{"formula": "TlIn4I5 (thallium indium iodide)", "sg": "C2/m", "xc": "WC", "theoretical largest energy gap near the Fermi level [eV]": 1.218, "theoretical HOMO-LUMO gap [eV]": 1.218}
{"formula": "kesterite Cu2ZnGeS4", "sg": "I-4", "case": "Sc on the Cu site (ScCu) (site 1 of 2), 1 out of 8", "xc": "AM05", "theoretical largest energy gap near the Fermi level [eV]": 0.427, "theoretical HOMO-LUMO gap [eV]": 0.000, "measured": "undoped Cu2ZnGeS4 (I-4): band gap 2.25 eV (single crystal, spectroscopic ellipsometry at room temperature)"}